Crystal, Space group, Case, Method, Remark, Result, measured
Hg2Ge2Sb3P, C2, -, rSCAN, -, density of states within about 0.2 eV of the Fermi energy 0.023 states/eV per atom, -
ZnFeSr₂O₆, Fm3̄m, under an applied pressure of 9 GPa, r2SCAN, -, density of states within about 0.2 eV of the Fermi energy 0.422 states/eV per atom; electron spin polarization in an energy window around E_F -84.79 %; maximum local spin moment 2.455 Bohr magnetons, -
LiPtZr₃Hf₃, R3, -, PBEsol, -, density of states within about 0.2 eV of the Fermi energy 1.349 states/eV per atom; arithmetic mean of the Voigt and Reuss shear moduli 16.41 GPa; Hill-averaged Young's modulus 46.93 GPa; c11 134.0 GPa; c12 94.18 GPa; c13 106.4 GPa, -
Cu₅Sc, F4̄3m, -, r2SCAN+SOC, -, density of states within about 0.2 eV of the Fermi energy 0.592 states/eV per atom, -
Bi₃InCu₂, Amm2, -, r2SCAN, -, density of states within about 0.2 eV of the Fermi energy 0.388 states/eV per atom, -
Ni₇Al, P2/m, -, r2SCAN, -, density of states within about 0.2 eV of the Fermi energy 1.006 states/eV per atom; electron spin polarization in an energy window around E_F -66.00 %; maximum local spin moment 0.773 Bohr magnetons, -
Ni₃Co₃V₂, Pmmm, -, PBEsol, -, density of states within about 0.2 eV of the Fermi energy 0.706 states/eV per atom; electron spin polarization in an energy window around E_F -38.98 %; maximum local spin moment 0.302 Bohr magnetons, -
ReNaF₆, Fm3̄m, -, r2SCAN, "doubtful: the average over energy may be far from the value at the Fermi level itself, and can even change the other way", density of states within about 0.2 eV of the Fermi energy 0.954 states/eV per atom, -
body-centered cubic germanium, Im3̄m, -, OFR2, -, density of states within about 0.2 eV of the Fermi energy 0.490 states/eV per atom; average v_F 15.70 10⁵ m/s, -
InPd₅Co₄, P4/mmm, -, PBEsol, -, density of states within about 0.2 eV of the Fermi energy 1.336 states/eV per atom; electron spin polarization in an energy window around E_F -77.26 %; maximum local spin moment 1.951 Bohr magnetons, -
NiIrRaSe₆, P6̄m2, -, rMS-RPBEl, doubtful: the cell's symmetry or starting geometry may have kept it from a lower structure, density of states within about 0.2 eV of the Fermi energy 0.418 states/eV per atom, -
ordered Ta₃Al₀.₅Ga₀.₅, Amm2, -, BEEF-vdW, -, density of states within about 0.2 eV of the Fermi energy 0.486 states/eV per atom, -
ordered Sr₀.₅Ca₀.₅PdSn₂Si, C2, -, HSEsol, -, density of states within about 0.2 eV of the Fermi energy 0.283 states/eV per atom, -
Bi2Te3-type diindium tritelluride, R3̄m, under an applied pressure of 2 GPa, r2SCAN+D3(BJ), -, density of states within about 0.2 eV of the Fermi energy 0.211 states/eV per atom, -
plutonium monosilicide, Pm3̄m, -, PBEsol+SOC, -, density of states within about 0.2 eV of the Fermi energy 2.560 states/eV per atom; maximum local spin moment 4.636 Bohr magnetons; maximum absolute local orbital moment 2.083 Bohr magnetons; relative total energy (Pnma phase taken as zero) 121.5 meV per atom, -
Pb2CSn, Ama2, -, GAM, -, density of states within about 0.2 eV of the Fermi energy 0.325 states/eV per atom, -
Cu₅Ni₃, P4mm, under uniaxial strain of +1% in the [110] direction, PBEsol, -, density of states within about 0.2 eV of the Fermi energy 0.948 states/eV per atom; energy difference ΔE with respect to the unstrained lattice 0.590 meV per atom; uniaxial stress (tension positive) 1.769 GPa, -
CdRuBa₂N, P4/mmm, with the lattice vectors of Ba₂RuZnN, r2SCAN, -, density of states within about 0.2 eV of the Fermi energy 0.494 states/eV per atom; arithmetic mean of the Voigt and Reuss shear moduli 30.23 GPa; Hill-averaged Young's modulus 78.76 GPa; c11 109.5 GPa; c12 14.90 GPa; c13 35.02 GPa, -
In₂B₂NAs₃, Amm2, -, rVV10, -, density of states within about 0.2 eV of the Fermi energy 0.433 states/eV per atom, -
ordered LaCo₂Mg₀.₅Zn₀.₅, Amm2, -, PBEsol, -, density of states within about 0.2 eV of the Fermi energy 0.953 states/eV per atom; electron spin polarization in an energy window around E_F -30.01 %; maximum local spin moment 1.203 Bohr magnetons, -
HfScSb, P4/nmm, -, rev-vdW-DF2, -, density of states within about 0.2 eV of the Fermi energy 0.844 states/eV per atom, -
NpCuNO, P4/nmm, -, PBEsol+SOC, -, density of states within about 0.2 eV of the Fermi energy 1.420 states/eV per atom; maximum local spin moment 2.788 Bohr magnetons; maximum absolute local orbital moment 2.419 Bohr magnetons, -
TaTiSTe₃, P3m1, -, r2SCAN, -, density of states within about 0.2 eV of the Fermi energy 0.612 states/eV per atom, -
neptunium monosulfide, Fm3̄m, (001) plane strained biaxially by +0.8%, r2SCAN, -, density of states within about 0.2 eV of the Fermi energy 1.859 states/eV per atom; average v_F 1.603 10⁵ m/s; electron spin polarization in an energy window around E_F 73.07 %; maximum local spin moment 3.663 Bohr magnetons; energy difference ΔE with respect to the unstrained lattice 2.266 meV per atom; mean in-plane normal stress in the tension-positive convention 1.893 GPa, unstrained NpS (Fm-3m): ordered moment = 0.9 μB (for Np)
WVTa₂C₃, Cm, -, LDA, -, density of states within about 0.2 eV of the Fermi energy 0.352 states/eV per atom, -
ScYCSe, P6₃mc, -, OFR2, -, density of states within about 0.2 eV of the Fermi energy 0.053 states/eV per atom, -
Ba2NiAl, R3m, -, PBEsol, -, density of states within about 0.2 eV of the Fermi energy 1.074 states/eV per atom; average v_F 2.967 10⁵ m/s; c11 20.83 GPa; c12 25.33 GPa; c13 7.32 GPa; c33 19.03 GPa, -
Co3Rh5, P4/mmm, -, LDA, -, density of states within about 0.2 eV of the Fermi energy 1.553 states/eV per atom; electron spin polarization in an energy window around E_F 1.37 %; maximum local spin moment 1.313 Bohr magnetons, -
Al₃Fe₂, P3̄m1, with the lattice vectors of Fe₂Ga₃, r2SCAN, -, density of states within about 0.2 eV of the Fermi energy 0.411 states/eV per atom; electron spin polarization in an energy window around E_F -42.88 %; maximum local spin moment 2.350 Bohr magnetons, -
Cd2OSe, P4/nmm, -, TPSS, -, density of states within about 0.2 eV of the Fermi energy 0.199 states/eV per atom, -
Ga₂FeCe, Cmcm, -, r2SCAN+rVV10, -, density of states within about 0.2 eV of the Fermi energy 1.013 states/eV per atom, -
Ca3Y, Cmmm, at 4 GPa, r2SCAN, -, density of states within about 0.2 eV of the Fermi energy 1.474 states/eV per atom; average v_F 1.892 10⁵ m/s, -